Computed values

r2SCAN run on NbCoO₄ (space group #109) finished: volume = 10.2 Å³ per atom; vs measured: NbCoO4 (C2/m): volume = 11.76 Å³/atom (diffraction)
r2SCAN run on BiPb₃Rb₃ (space group #161) finished: volume = 46.8 Å³ per atom
r2SCAN run on K₂C₃O₇ (space group #4) finished: volume = 15.0 Å³ per atom
r²SCAN+rVV10 run on BiCs₄SbCl₁₂ (space group #166) finished: volume = 31.6 Å³ per atom
r2SCAN run on MgRuRhSb (space group P4/nmm) finished: volume = 15.4 Å³ per atom
r2SCAN run on Bi₂Ni₂TiMg (space group #115) finished: volume = 19.0 Å³ per atom
r²SCAN+D3 run on C2H5S2Cl9 (space group P1) finished: volume = 21.2 Å³ per atom
r2SCAN run on La2Fe2O3Te2 (space group I4/mmm) finished: volume = 19.4 Å³ per atom
r²SCAN+rVV10 run on VScRbF₆ (space group #74) finished: volume = 16.4 Å³ per atom
HSE06 run on AgLu₂F₇ (space group #12) finished: volume = 12.5 Å³ per atom
r²SCANh run on TaBa₃NaO₆ (space group #167) finished: volume = 16.5 Å³ per atom
r²SCAN+rVV10 run on HgTa₅ (space group #123), ISPIN = 1 finished: volume = 18.1 Å³ per atom